When 4H-SiC ((0001) plane strained biaxially by -3.6%, remaining dimensions unchanged) is calculated with PET-OMAD-S (machine-learned potential), the energy relative to the unstrained cell is 52.67 meV/atom and the mean in-plane stress, positive in tension is -24.39 GPa.
When tetragonal Mo3Co (P4/mmm) is calculated with PET-OMat-S (machine-learned potential), the volume is 14.7 Å³ per atom.
We ran vdW-DF-cx on orthorhombic GeSi2O6 (C222) and found that its electron effective mass is 0.70 electron masses.
We ran rev-vdW-DF2 on hexagonal TaMoSe2Te2 (P-6m2) (under uniaxial strain of -2.4% in the [1-100] direction) and found that its density of states within about 0.2 eV of the Fermi level is 0.558 states/eV per atom, its energy relative to the unstrained cell is 4.902 meV/atom and its uniaxial stress, positive in tension is -2.788 GPa.
We ran AM05 on CoS2 (Pa-3) and found that its density of states within about 0.4 eV of the Fermi level is 0.575 states/eV per atom, its spin polarisation near the Fermi level is 26.42 % and its largest spin moment on one atom is 0.898 μB. Experimentally, it has an ordered moment of 0.85 μB (for Co, neutron diffraction).
We ran PET-OMat-S (machine-learned potential) on cubic HfN (Fm-3m) (fixed TiN cell) and found that its shear modulus (Hill average) is 193.8 GPa, its Young's modulus (Hill average) is 525.6 GPa, its elastic constant C11 is 1294 GPa, its elastic constant C12 is 266.8 GPa, its elastic constant C44 is 86.75 GPa and its Poisson's ratio (Hill average) is 0.356. When unstrained HfN (cubic, Fm-3m) is measured, the shear modulus is 202 GPa and the Poisson's ratio is 0.25. When unstrained HfN (rock salt, Fm-3m) is measured, the Young's modulus is 498 GPa (orientation average from single-crystal elastic constants).
We ran DFT (PBEsol) on Co2AgPd (P2/m) (no spin) and found that its lattice constant a is 4.512 Å, its lattice constant b is 2.635 Å, its lattice constant c is 4.600 Å, its density is 10.73 g/cm³ and its mean distance to the nearest neighbour is 2.612 Å.
We ran PET-OMat-S (machine-learned potential) on monoclinic HfZrN2 (C2/m) and found that its shear modulus (Hill average) is 132.3 GPa, its Young's modulus (Hill average) is 335.9 GPa, its Poisson's ratio (Hill average) is 0.270, its longitudinal speed of sound in a polycrystal is 6.355 km/s, its transverse speed of sound in a polycrystal is 3.568 km/s and its elastic Debye temperature is 517.9 K.
When a two-dimensional structure of Sn2GeSe6 (+6% equibiaxial in-plane strain) is calculated with HSE06@PBE (remark: doubtful: the k-points may have missed a band edge, or a crossing of bands), the theoretical smallest direct gap is 1.466 eV.
We ran DFT-LDA on Ba2ZrTiO6 (P4/mmm) (+2% biaxial strain in the (001) plane) and found that its theoretical smallest direct gap is 2.142 eV.
We ran DFT (PBE) on tetragonal Ba3HfSn2O9 (P4/mmm) and found that its density is 7.350 g/cm³, its mean distance to the nearest neighbour is 2.261 Å, its lattice constant a is 4.190 Å, its lattice constant c is 12.51 Å and its mean distance from the Sn site to its 5 nearest neighbours is 2.091 Å.
We ran DFT (PBE) on orthorhombic TiTa2Si6 (C222) (-3% [010] uniaxial strain, lateral dimensions fixed) and found that its mean distance to the nearest neighbour is 2.560 Å, its shortest distance from Si to its first shell of neighbours is 2.538 Å and its longest distance from Si to its first shell of neighbours is 2.809 Å.
We ran DFT (PBEsol) on trigonal BaSr2Mn3O9 (P-3m1) (remark: not the ground state) and found that its formation energy is -2.33 eV per atom.
We ran PW91 on cubic CsRbCd2F6 (Fm-3m) (under uniaxial strain of -1% in the [111] direction) (remark: doubtful) and found that its hole mass (harmonic mean over directions) is 1.017 m_e.
When monoclinic ScGaAl2O6 (Cm) is calculated with MACE-MPA-0 (machine-learned potential), the lowest optical phonon at the zone centre (negative if imaginary) is 125.5 cm⁻¹.
When monoclinic WTi3Si2Ge2 (Pm) (-3.6% biaxial strain parallel to (001)) is calculated with r2SCAN meta-GGA (remark: doubtful: the average over energy may be far from the value at the Fermi level itself, and can even change the other way), the density of states within about 0.2 eV of the Fermi level is 0.418 states/eV per atom.
When rhombohedral Bi4Te2Se (R-3m) (+1.6% [1-100] uniaxial strain, lateral dimensions fixed) is calculated with GFN1-xTB (tight binding), the energy relative to the unstrained cell is 2.642 meV/atom and the uniaxial stress, positive in tension is 1.761 GPa.
We ran PET-MAD-S 1.6 (machine-learned potential) on trigonal In2AlP2Sb (P3m1) and found that its volume is 26.6 Å³ per atom.
We ran DFT (PBEsol) on rhombohedral Pb7S4Se3 (R-3m) (43% unlike-species pairs, R-3m ordering) and found that its density is 8.049 g/cm³, its mean distance to the nearest neighbour is 2.974 Å, its lattice constant a is 4.230 Å and its lattice constant c is 72.51 Å.
We ran PBE+D3(BJ) on tetragonal Li2MgSn (P4/mmm) and found that its lowest optical phonon at the zone centre (negative if imaginary) is 134.1 cm⁻¹.
When half-Heusler ScNiSb (F-43m) is calculated with DFT (PBEsol), the Poisson's ratio (Hill average) is 0.237, the longitudinal speed of sound in a polycrystal is 5.590 km/s, the transverse speed of sound in a polycrystal is 3.280 km/s and the elastic Debye temperature is 410.9 K.
We ran DFT (PBEsol) on Ga2AlAs2Sb (Imm2) (-2.25% uniaxial strain along [100], other dimensions held) and found that its lowest optical phonon at the zone centre (negative if imaginary) is 56.78 cm⁻¹.
When rutile MnF2 (P42/mnm) is calculated with PBE+U, the largest spin moment on one atom is 4.672 μB. Experimentally, MnF2 (P42/mnm) has an ordered moment of 5 μB (rutile, for Mn).
When hcp In (P63/mmc) is calculated with DFT-LDA (remark: doubtful), the mean Fermi velocity is 13.08 10⁵ m/s.
When rock-salt SnTe (Fm-3m) is calculated with DFT (PBEsol), the bulk modulus is 47 GPa. In the lab, it shows a bulk modulus of 43.5 GPa (cubic, 300 K).
When tetragonal TlNaNiF4 (I4mm) is calculated with PBE+U, the electron effective mass is 0.68 electron masses.
When GeSi3C6 (R3m) (at 4 GPa) is calculated with rev-vdW-DF2, the theoretical band gap is 0.00 eV.
When orthorhombic Pt5Al3 (Pbam) (-2.4% biaxial strain parallel to (001)) is calculated with DFT (PBEsol), the volume is 14.1 Å³ per atom.
When orthorhombic NiGe (Pnma) (+1.5% biaxial strain parallel to (001)) is calculated with DFT (PBE), the longest distance from Ge to its first shell of neighbours is 2.518 Å and the strain normal to the (001) plane is -1.512 %.
When orthorhombic Mn5FeSn2 (Amm2) (+2.4% biaxial strain parallel to (010)) is calculated with DFT (PBE), the density of states within about 0.2 eV of the Fermi level is 0.907 states/eV per atom, the spin polarisation near the Fermi level is 8.96 %, the largest spin moment on one atom is 1.847 μB, the energy relative to the unstrained cell is 13.48 meV/atom and the mean in-plane stress, positive in tension is 6.322 GPa.
When monoclinic MgSnGe2Sb4 (Cm) is calculated with DFT-LDA, the theoretical band gap is 0.00 eV.
When LaYIn2O6 (P3m1) is calculated with mBJ (remark: doubtful), the hole mass (harmonic mean over directions) is 5.804 m_e.